Computed values

breyite (calcium metasilicate) (P1̄, No. 2) by hybrid DFT (HSE06) → calculated E_g^dir 6.59 eV
TiNbMn2 (Fm-3m) by DFT (r2SCAN) → largest site-resolved magnetic moment 0.82 μ_B, saturation magnetisation μ_0M_s 0.13 T, Fermi-level spin polarization magnitude 44 %
GaHfN₂ (P2/m, No. 10) by DFT (r2SCAN) → crystallographic density D_x 9.47 g/cm³, energy relative to competing phases 66 meV atom⁻¹, cohesive energy 5.94 eV per atom, density of states at the Fermi energy 0.13 per eV per atom
NaBaCr₂F₉ (P2₁/c, No. 14) by r2SCAN+U → ΔE_f -3.37 eV per atom
Cu₃WO₅ (P2₁/m, No. 11) by r2SCAN+U → net magnetization 0.00 Bohr magnetons per atom
GaTaO₄ (gallium tantalate) (I4₁/a, No. 88) by hybrid DFT (HSE06) → calculated electronic band gap 4.91 eV; vs measured: GaTaO4 (P2/c): band gap 4.61 eV (powder, diffuse reflectance)
MnP₂ (manganese diphosphide) (Pnnm, No. 58) by DFT (r2SCAN) → ΔE_f -0.40 eV per atom
Ni3IrO5 (Cmcm) by r2SCAN+U → calculated electronic band gap 0.00 eV